Calculated properties

vdW-DF2 predicts that orthorhombic ZrMoS4 (Pmmn, #59) has a density of electronic states g(E) within roughly 0.4 eV on either side of the Fermi level of 0.595 states/eV per atom.

TPSSh predicts that hexagonal Ca4N2ClI (P-6m2, #187) (at 8 GPa) has a calculated VBM–CBM gap of 2.89 eV.

r2SCAN+D3(BJ)-ATM gives monoclinic MgCdSnSeS2 (Cm, #8) a formation energy of -0.92 eV per atom.

HSE06 hybrid DFT gives tetragonal SrRhSi6 (P4/mmm, #123) (remark: doubtful: it includes the strain energy of another functional's geometry) a formation energy of -0.31 eV per atom.

HSE06+D3 gives monoclinic HfZrS3Se (Pm, #6) (uniaxial strain ε = -2% along [001]) a maximum distance from S to its first-shell neighbors of 2.558 angstrom and an average transverse strain of 0.330 %.

r2SCAN meta-GGA predicts that orthorhombic RuAl2 (Fddd, #70) (uniaxial strain ε = +0.75% along [010]) (remark: without LO-TO splitting) has a maximum zone-center phonon frequency (no LO-TO splitting) of 477 cm^-1.

r2SCAN meta-GGA predicts that tetragonal InGa4PSb4 (I-4, #82) has a formation energy of -0.26 eV per atom.

DFT-LDA predicts that trigonal Sn3S4Te2 (P3m1, #156) has a formation energy of -0.33 eV per atom.

HISS predicts that rhombohedral Na2NiO2 (R-3m, #166) (remark: doubtful: it relaxed to a cell whose proportions differ from the given one's by over 8%) has a magnetic moment of 0.40 Bohr magnetons per atom.

B3PW91 predicts that K2NiF4-type Ca2SiO4 (I4/mmm) (+1.5% shear strain between [001] and [100]) has a calculated lowest direct bandgap of 7.238 eV.

rev-vdW-DF2 gives GaAlB2Sb4 (Cm) (remark: doubtful: the gap is so narrow that the bands may be crossed or inverted) a calculated lowest direct bandgap of 0.146 eV.

SG4 gives Nb4TiMo (P-3m1) an average volume per atom of 16.9 A^3/atom.

r2SCAN meta-GGA predicts that tetragonal Cu3Sc (I4/mmm, #139) has an average volume per atom of 13.9 A^3/atom.

r2SCAN meta-GGA gives rhombohedral In3AlSb2As2 (R3m, #160) (remark: without LO-TO splitting) a maximum zone-center phonon frequency (no LO-TO splitting) of 347 cm^-1.

r2SCAN+rVV10 gives orthorhombic Ba2Zn2SiPb (Amm2, #38) a density of electronic states g(E) within roughly 0.4 eV on either side of the Fermi level of 0.338 states/eV per atom.

SevenNet-l3i5+D3(BJ) (machine-learned potential) predicts that monoclinic LiSeO3F (C2/m, #12) (lattice fixed to that of LiSO3F) has a lowest optical phonon frequency at Γ (imaginary shown as negative) of 52.83 cm^-1.

WC predicts that MgVO2 (C2/m) (+2% uniaxial strain along [100], other dimensions held) has a largest atomic spin magnetic moment of 1.978 Bohr magnetons.

DFT (PBEsol) gives orthorhombic Nb4AsP3 (Pmm2, #25) (biaxially strained by -4.5% in the (001) plane) a density of electronic states g(E) within roughly 0.2 eV on either side of the Fermi level of 0.241 states/eV per atom, an energy difference ΔE with respect to the unstrained lattice of 77.50 meV per atom and an avg. in-plane stress (+ = tension) of -17.15 GPa.

In the lab, BaO (Fm-3m) at ambient pressure shows a highest zone-centre phonon of 146 cm⁻¹ (infrared TO mode). r2SCAN meta-GGA predicts that hexagonal BaO (P63/mmc, #194) (at 4 GPa) (remark: without LO-TO splitting) has a maximum zone-center phonon frequency (no LO-TO splitting) of 282 cm^-1.

HSE03 predicts that tetragonal AgNiZn2 (P4/mmm, #123) (remark: without LO-TO splitting) has a maximum zone-center phonon frequency (no LO-TO splitting) of 209 cm^-1.

GW (G0W0@r2SCAN) gives HgGa4As4Se (R3m) (remark: doubtful: the k-mesh, or the interpolation on it, may be too coarse) a calculated lowest direct bandgap of 1.075 eV.

SCAN+rVV10 gives orthorhombic HgSiSe (Pmn21, #31) an average volume per atom of 24.1 A^3/atom.

DFT (PBEsol) predicts that tetragonal AgCu (P4/nmm, #129) has a (ρλ)_ab of 7.619 10⁻¹⁶ Ω m² and a c-axis resistivity scaling figure of merit (ρ0λ) of 9.032 10⁻¹⁶ Ω m².

r2SCAN meta-GGA gives trigonal SrLaZn2Sb2 (P-3m1, #164) a basal-plane ρe-ph at 300 K of 80.53 micro-ohm cm, a c-axis electron-phonon resistivity at 300 K of 72.56 micro-ohm cm, an e-ph coupling constant of 0.616 and an average distance an electron travels between collisions at 300 K of 3.271 nm.